PBEsol predicts that a 2D sheet of Ge$_2$HSi (Br substituted for the outermost H atoms) has a computed VBM–CBM gap of 0.64 eV.

HSE06@PBE gives ordered Si$_{1.5}$Ge$_{0.5}$CO$_2$ in C2 a computed VBM–CBM gap of 3.66 eV.

PBE0@PBE predicts that ordered Hf$_{0.5}$Zr$_{0.5}$O$_2$ in P2$_1$2$_1$2$_1$ has a computed VBM–CBM gap of 6.36 eV.

LDA predicts that Zr2GeSiO8 in I-4 has a computed VBM–CBM gap of 4.05 eV.

PBE gives the (100) facet of ordered Mg$_{0.5}$Zn$_{0.5}$O in Pmn2$_1$ (d$_{slab}$ = 9.9 Å) a computed VBM–CBM gap of 2.07 eV. As measured, Mg0.5Zn0.5O (alloy, P63mc) has a band gap of 4.5 eV (film).

revPBE gives the (001) facet of CoIrSi$_2$ in P2$_1$ (d$_{slab}$ = 13.9 Å) a computed VBM–CBM gap of 0.00 eV.

SCAN gives Pt2Li3AgH4 in C2 a computed VBM–CBM gap of 0.00 eV.

PBE gives the (11-20) facet of BCLi in P6$_3$/mmc (d$_{slab}$ = 5.5 Å) a computed VBM–CBM gap of 0.81 eV.